First-principles data

[PET-MAD-S 1.6+D3(BJ) (machine-learned potential)] RbSiH2 in C2, -1% biaxial strain in the (100) plane: V/N = 24.1 A^3/atom
[DFT (LDA)] NaLi2AcP2 in No. 164, under biaxial strain of -4.5% in the (0001) plane: V/N = 18.0 A^3/atom
[DFT (LDA)] Rb2P3N3 in No. 69 (remark: doubtful: it relaxed to a cell whose proportions differ from the given one's by over 8%): V/N = 21.7 A^3/atom
[DFT-PBEsol] TiCu4Al3 in No. 123: V/N = 13.1 A^3/atom
[GFN1-xTB (tight binding)] W in Pm-3n, +1.5% biaxial strain in the (001) plane: V/N = 18.2 A^3/atom; vs measured: unstrained W (Pm-3n): volume = 16.42 Å³/atom (diffraction)
[MACE-MPA-0 (machine-learned potential)] zinc metagermanate ilmenite: V/N = 10.3 A^3/atom
[DFT-r2SCAN] SrCu2Ga in No. 12: V/N = 20.7 A^3/atom; vs measured: SrCu2Ga (R-3m): volume = 20.96 Å³/atom (diffraction)
[DFT-r2SCAN] Sn2Ge3S2Se3 in No. 160: V/N = 24.6 A^3/atom
[WC] La2YAlO6 in No. 148: V/N = 12.9 A^3/atom
[SCAN] C11b Cr2Al in No. 139: V/N = 12.2 A^3/atom
[MACE-MPA-0 (machine-learned potential)] dolomite-type BaB2SnO6: V/N = 13.4 A^3/atom
[DFT-PBEsol] Al6P3AsSb2 in No. 156, uniaxial strain ε = +1% along [0001]: V/N = 23.7 A^3/atom